Simulation summary

[DFT (r2SCAN)] Rh3LaAs [I4mm]: nearest-neighbour Rh–As distance = 2.35 Å, nearest-neighbour La–Rh distance = 3.03 Å
[DFT (r2SCAN)] Al2Ga4Y3 [C2/m]: mean Bader charge on yttrium atoms = 1.62 e, mean Bader charge on gallium atoms = -1.60 e, mean Bader charge on aluminum atoms = 0.77 e
[r2SCAN+rVV10] SnCu2Tl3Br9 [P-3m1]: net μ_spin (SOC) = 0.00 μB per formula unit
[DFT (r2SCAN)] Ni2Mg2La [I4/mmm]: λ at the reflectance dip = 530 nm, reflectance at the dip = 58 %
[DFT (r2SCAN)] Y4Sn3 [I-43d] (remark: metallic, and in good metals electrons carry most of the heat): B/G ratio = 1.65, speed of longitudinal sound waves = 4.43 km/s, transverse elastic wave velocity vt = 2.56 km/s, mean sound velocity vm = 2.84 km/s, Debye temperature = 277 K, minimum lattice contribution to the thermal conductivity = 0.57 W/(m K)
[DFT (r2SCAN)] Co2TiMg [P4/mmm]: Drude plasma energy ħΩ_p = 3.75 eV, rms electron group velocity at EF = 5.34 ×10⁵ m/s, ρ0λ product = 19.3 ×10⁻¹⁶ Ω m², lowest free-carrier plasma energy = 2.19 eV, max. plasma freq. = 4.32 eV, ρ0λ along the best axis = 14.8 ×10⁻¹⁶ Ω m²
[r2SCAN+rVV10] LiTl2PS4 [Fddd]: energy above the convex hull = 57 meV/atom, E_coh = 3.42 eV per atom, crystal density = 4.79 g/cm^3, DFT+SOC formation energy = -0.603 eV per atom
[DFT (r2SCAN)] Al2Cs2O3F2 [C2/m]: hole effective mass along [010] = 3.2 m_e, mh* along a = 5.6 m_e
[DFT (r2SCAN)] SrWNiP2 [I-4m2]: formation energy = -0.7 eV per atom
[r2SCAN+U+rVV10] ScCo2KCl8 [C2/m]: hole effective mass along [010] = 7.0 m_e, m*h,∥c = 12 m_e
[r2SCAN+U] BaVO(H2PO4)(PO4)·H2O [P21/c]: magnetization = 0.060 T
[r2SCAN+U] RbNiCr2O8 [P-3]: in-plane (ab) electron effective mass = 6.7 m_e
[hybrid DFT (HSE06)] K5IrO6 [C2/m]: magnitude of the largest Ir magnetic moment within atomic spheres = 0.80 μ_B, magnitude of the largest O magnetic moment within atomic spheres = 0.23 μ_B
[DFT (r2SCAN)] Zn2Pd8Ti [Immm]: ε2 at 3 eV excluding the intraband (Drude) term = 14, ε2 at 5 eV excluding the intraband (Drude) term = 5.3
[DFT (r2SCAN)] Al2Ba3 [Cmmm] (remark: metallic, and in good metals electrons carry most of the heat): B/G ratio = 1.74, speed of longitudinal sound waves = 3.00 km/s, transverse elastic wave velocity vt = 1.71 km/s, mean sound velocity vm = 1.90 km/s, Debye temperature = 161 K, minimum lattice contribution to the thermal conductivity = 0.29 W/(m K)
[DFT (r2SCAN)] SnCuLu [P6_3/mmc]: nearest-neighbour Cu–Sn distance = 2.57 Å, nearest-neighbour Lu–Cu distance = 3.13 Å
[r2SCAN shifted to the HSE06 gap] HgTl3Rb3F8 [R-3m]: direct-transition absorption onset at α = 1 × 10⁴ cm⁻¹ = 4.31 eV, theoretical absorption onset energy minus bandgap = 0.20 eV, direct-transition absorption onset at α = 10 × 10⁴ cm⁻¹ = 4.93 eV, α_direct at λ = 589 nm = 0.00 per μm, theoretical maximum power conversion efficiency of a 0.5 μm thick solar cell from direct absorption = 0.0 %
[DFT (r2SCAN)] Dy(IO3)3 (dysprosium iodate) [P2_1/c]: nearest-neighbour I–O distance = 1.79 Å, nearest-neighbour Dy–O distance = 2.24 Å
[r2SCAN+rVV10] CuInTe2 (copper indium telluride) [I-42d]: compression modulus = 52 GPa [experiment: bulk modulus = 36 GPa]
[r2SCAN+rVV10] MgSn2Bi [P21/m]: principal component of the electric field gradient at the magnesium site = -0.53 ×10²¹ V/m², Mg quadrupolar asymmetry parameter ηQ = 0.84, magnitude of CQ(Mg) = 2.54 MHz, highest Mg NQR frequency = 0.688 MHz, principal component of the electric field gradient at the bismuth site = 55.3 ×10²¹ V/m², Bi quadrupolar asymmetry parameter ηQ = 0.55
[DFT (r2SCAN)] CoHfSi2 [Immm]: electronic density of states N(EF) with SO coupling = 0.48 per eV per atom, E_coh with spin-orbit coupling = 5.64 eV per atom
[r2SCAN+U] Pu2CaKBr8 [P2/m]: number of electrons in occupied 3p states per K atom = 6.0, potassium 3p band centre (filled states only, Fermi level at zero) = -14.75 eV, number of electrons in occupied 6d states per Pu atom = 1.5, number of electrons in occupied 5f states per Pu atom = 5.6, plutonium 5f band centre (filled states only, Fermi level at zero) = -1.42 eV, number of electrons in occupied 4p states per Br atom = 5.5
[DFT (r2SCAN)] RhGaInS4 [Imma]: average interband ε₂ between 800 and 2500 nm = 9.6
[r2SCAN+rVV10] Fe2La5Te2 [Cmce]: theoretical band gap = 0.0 eV